Simulation summary

Crystal; Symmetry; System; Theory; Volume [Å³/atom]; expt.
WC (tungsten carbide); P6₃mc; -; DFT-PBE; 12.6; WC (P-6m2): volume = 10.38 Å³/atom (diffraction)
SrRuO₃ (strontium ruthenium oxide); I4/mcm; (100) biaxial strain, ε = -0.8%; MACE-MPA-0 (machine-learned potential); 12.5; unstrained SrRuO3 (Pnma): volume = 12.08 Å³/atom (diffraction)
Ge1 O4 Si1; P2₁/c; uniaxial strain ∥ [001]: -0.75%; PET-OMAD-S (machine-learned potential); 8.6; -
intermetallic Pt₂Ni₃Cu₅; C2/m; -; EAM (force field); 11.6; -
Ge5SiC2; R3m; +2% biaxial strain in the (0001) plane; PET-MAD-S 1.6 (machine-learned potential); 17.2; -
Br2 C1 O3 Pb2; P4/mbm; -; PET-MAD-S 1.6 (machine-learned potential); 20.1; volume = 19.67 Å³/atom (diffraction)
Al5 As3 P2; Imm2; -; DFT-PBEsol; 21.9; -
RbK5Br6; C2/m; -; DFT-PBEsol; 35.8; -
Pb₂HfTiO₆ (lead hafnium titanium oxide); P4/mmm; P = 20 GPa; DFT-PBEsol; 11.9; -
Fe3PtNi2; C2/m; -; PET-OMat-S (machine-learned potential); 12.2; -
gamma-CuI; -; P = 2 GPa; PET-OMAD-S+D3(BJ) (machine-learned potential); 24.5; CuI (F-43m) at ambient pressure: volume = 29.08 Å³/atom (diffraction)
rocksalt GeSe; Fm-3m; -; DFT-r2SCAN; 22.0; GeSe (Pnma): volume = 22.91 Å³/atom (diffraction)